1. Na$_{2}$CuH$_{4}$ (No. 139): DFT-r2SCAN volume per atom 10.2 Å3/atom
2. Sc$_{4}$N$_{3}$S (No. 12): DFT-r2SCAN volume per atom 12.8 Å3/atom
3. CuAlBr$_{2}$Cl$_{2}$ (No. 5): r2SCAN+D4 volume per atom 26.3 Å3/atom
4. K2PdSeS (C2/m): r2SCAN+rVV10 volume per atom 25.0 Å3/atom
5. Cd$_{2}$P$_{2}$O$_{7}$ (cadmium pyrophosphate) (No. 12): DFT-r2SCAN volume per atom 12.5 Å3/atom; vs experiment: Cd2P2O7 (P-1): volume 12.12 Å³/atom (292 K, diffraction)
6. In$_{2}$WN$_{4}$ (No. 227): DFT-r2SCAN volume per atom 12.8 Å3/atom
7. Si$_{2}$Cl$_{3}$F (No. 8): r2SCAN+rVV10 volume per atom 24.6 Å3/atom
8. Ti$_{2}$SbN (No. 194): DFT-r2SCAN volume per atom 14.5 Å3/atom
9. Pd2TeCl2 (Ibam): r2SCAN+rVV10 volume per atom 25.0 Å3/atom
10. MoP$_{2}$H (No. 166): r2SCAN+rVV10 volume per atom 14.6 Å3/atom
11. CuZn$_{2}$RhO$_{4}$ (No. 166): DFT-r2SCAN volume per atom 11.8 Å3/atom
12. V$_{2}$Mo$_{3}$Si$_{3}$ (No. 42): r2SCAN+rVV10 volume per atom 13.7 Å3/atom